## rhombohedral AlBiO3 (R3c)
RPBE results
theoretical VBM–CBM gap: 2.91 eV

## 2H-copper scandium oxide (P63/mmc)
r2SCAN results
conduction-band effective mass: 0.97 mₑ

## TaS2, sheet, two layers, parallel, S over S
LDA results
work function φ: 5.34 eV

## ThSiTe (I4/mmm)
r2SCAN results
density of states N(E) averaged over approximately E_F ± 0.4 eV: 0.235 states/eV per atom

## Zn2NiGaSb2 (P-4m2), 1:1 superlattice
MACE-MPA-0 (machine-learned potential) results
formation energy from the elements: -0.05 eV atom⁻¹

## VHfCN (P4/mmm)
SCAN results
remark: doubtful: it includes the strain energy of another functional's geometry
formation energy from the elements: -1.06 eV atom⁻¹

## 2H-aluminium phosphide
PBE results
average volume per atom: 20.9 Å^3/atom

## CdHgZnSe3 (P3m1)
TASK results
theoretical VBM–CBM gap: 1.19 eV

## BiLaTe2F2 (P3m1), 2:2 superlattice
PET-MAD-S 1.6 (machine-learned potential) results
formation energy from the elements: -2.03 eV atom⁻¹

## HfTi (P-3m1), 2 + 2 superlattice
PBEsol results
ρλ product along [001]: 15.96 10⁻¹⁶ Ω m²

## Cd2SeTe (P3m1)
Stillinger-Weber (force field) results
average volume per atom: 30.7 Å^3/atom

## LiGaO2 (lithium gallium oxide) (P3m1)
PBEsol results
theoretical density: 4.182 g/cm^3
⟨d_NN⟩: 1.837 angstrom
cell parameter a: 3.119 angstrom
unit cell dimension c: 5.122 angstrom
average distance from Li to its 4 nearest neighbors: 1.934 angstrom
experiment: LiGaO2 (orthorhombic, point group mm2, Pna21): density 4.187 g/cm³ (single crystal)

## Cr (chromium metal) (Im-3m)
PBEsol results
density of states N(E) averaged over approximately E_F ± 0.4 eV: 0.730 states/eV per atom
Drude plasma energy ħω_p averaged over directions: 7.293 eV
orientation-averaged ρλ product: 5.805 10⁻¹⁶ Ω m²

## YTaO4 (P21)
MACE-MPA-0 (machine-learned potential) results
formation energy from the elements: -3.35 eV atom⁻¹
experiment: YTaO4 (M' monoclinic, P2/c): formation enthalpy -3.571 eV/atom (powder, 298 K, oxide melt solution calorimetry with literature oxide enthalpies)

## LaYCl6 (P-6)
PBEsol results
formation energy from the elements: -2.41 eV atom⁻¹

## 211 MAX phase AlNb2C
PBEsol results
density of states N(E) averaged over approximately E_F ± 0.4 eV: 0.383 states/eV per atom